* Ba8Nb7WO28 (space group P1): DFT (r2SCAN) formation energy -3.0 eV per atom
* LiCaAs (space group Pnma): r2SCAN+rVV10 shear modulus G 38 GPa, E 90 GPa
* Sr5Ru19P12 (space group P-62m): DFT (r2SCAN) (remark: the magnetic order is undecided) net spin moment 0.0 μB/atom
* Cu3VSe2S2 (space group Cmm2): DFT (r2SCAN) formation energy -0.6 eV per atom
* La4Sb3 (space group I-43d), (110) surface: DFT (PBEsol) surface formation energy 1.0 J/m²
* LiNiCu2 (space group Cmmm): DFT (r2SCAN) net spin moment 0.0 μB/atom
* NaGd2CuS4 (space group Cmcm): DFT (r2SCAN) maximum atomic magnetic moment μ_max 6.96 μ_B, volume magnetization μ_0M 0.00 T, energy of the lowest non-ferromagnetic order relative to the ferromagnetic state -3 meV per magnetic atom
* ScPtIn (space group P-62m), (30-32) surface: DFT (r2SCAN) surface formation energy 1.3 J/m²
* Y7CuIn8Te16 (space group Cm): HSEsol formation energy -1.0 eV per atom
* dolomite-type SrSn(BO3)2 (space group R-3): hybrid DFT (HSE06) theoretical VBM–CBM gap 5.8 eV
* DyHfF7 (space group P2_1): G0W0@r2SCAN (remark: 4f levels left out) offset of the lowest direct bandgap above the fundamental bandgap in one-shot GW before excitonic corrections 0.04 eV
* In24IrSi23O72 (space group C2): DFT (r2SCAN) formation energy -2.3 eV per atom
* NbGeSb (space group P4/nmm), interstitial N: DFT (r2SCAN) interstitial nitrogen binding energy -2.02 eV, lattice volume expansion due to a single nitrogen interstitial 14.3 Å3, ΔM_tot of the cell on adding one N atom 0.00 μ_B
* Ga4GeC4 (space group P6_3mc), (10-10)-oriented surface: DFT (r2SCAN) surface formation energy 1.5 J/m²
* Zn2SiO4 phase III: r2SCAN, at 300 K with vibrations phonon-corrected volume V at 300 K from the r2SCAN meta-GGA 12.46 Å³/atom; vs experiment: Zn2SiO4 (R-3): volume = 12.42 Å³/atom (diffraction)
* WAlB (space group Cmcm), (170)-oriented surface: DFT (r2SCAN) surface formation energy 2.2 J/m²
* Mg8Sc15IrO32 (space group R-3m): r2SCAN0 volume 12 Å³/atom
* Sr16Si7O29(NO3) (space group P1): r2SCAN0 (remark: the magnetic order is undecided) maximum atomic magnetic moment μ_max 0.33 μ_B, volume magnetization μ_0M 0.02 T
* YPd4Si2 (space group Pnma), (410)-oriented surface: DFT (r2SCAN) E_vac − E_F 4.2 eV
* Sc2Ni3Ge5 (space group Cmc2_1): DFT (r2SCAN) shear modulus G 54 GPa, E 141 GPa
* Zr2Be17 (space group R-3m): DFT (r2SCAN) volume 9 Å³/atom
* CsMo3S3 (space group P6_3/m): DFT (r2SCAN) formation energy -1.0 eV per atom
* Zr6CN2 (space group C2/m), (131)-oriented surface: DFT (r2SCAN) E_vac − E_F 3.2 eV
* BaMg7Zn4O12 (space group P3m1): r2SCANh formation energy -2.3 eV per atom